Within DD-r2SCANH, NbOCl2 in C2/m, no. 12 is found to have a theoretical electronic band gap of 2.17 eV.
PdNiPt2Se8 in P-1, no. 2 was studied in HSE12, where its theoretical electronic band gap equals 0.00 eV.
Within LDA, Pd5V in Cmmm, no. 65 ((100) in-plane biaxial strain of -2.4%, no out-of-plane cell relaxation) is found to have a theoretical electronic band gap of 0.00 eV.
Within r2SCANh, Ga4ScY3O12 in Pm, no. 6 is found to have a theoretical electronic band gap of 5.72 eV.
Within HSE06, GeAs4STe6 in P-3m1, no. 164 is found to have a theoretical electronic band gap of 0.50 eV.
Al3Ga4Sb3As4 in Imm2, no. 44 was studied in HSE06, where its theoretical electronic band gap equals 1.04 eV.
Al2Au2CaSr in P-3m1, no. 164 was studied in HSE06, where its theoretical electronic band gap equals 0.00 eV.
Within LDA, Ru5Co4 in I4/mmm, no. 139 is found to have a theoretical electronic band gap of 0.00 eV.
Within HSE06, Cd7S5Se2 in C2/m, no. 12 (remark: doubtful) is found to have a theoretical electronic band gap of 0.65 eV.
CsSe3 in P-1, no. 2 (uniaxially strained by +2.4% along [001]) was studied in PBE0, where its theoretical electronic band gap equals 2.47 eV.
Within HSE06, InSbSe4 in P-1 is found to have a theoretical electronic band gap of 0.00 eV.
Within LDA, C2H6N10O2 in P-1, no. 2 is found to have a theoretical electronic band gap of 3.42 eV.
Within PBEsol, Rb2TeI6 in Fm-3m is found to have a theoretical electronic band gap of 1.06 eV. Experiment gives Rb2TeI6 (P4/mnc) an optical gap of 1.43 eV (optical).
TaTiZr2S8 in P-3m1, no. 164 (at the lattice parameters of Zr2TiVS8) was studied in HSE06+D3(BJ), where its theoretical electronic band gap equals 0.00 eV.
ZnAu6La2 in P-3m1, no. 164 was studied in r2SCAN+rVV10+SOC, where its theoretical electronic band gap equals 0.00 eV.
body-centered cubic Na was studied in r2SCAN, where its theoretical electronic band gap equals 0.00 eV. Experiment gives it a band gap of 0 eV (bcc, a metal, no gap).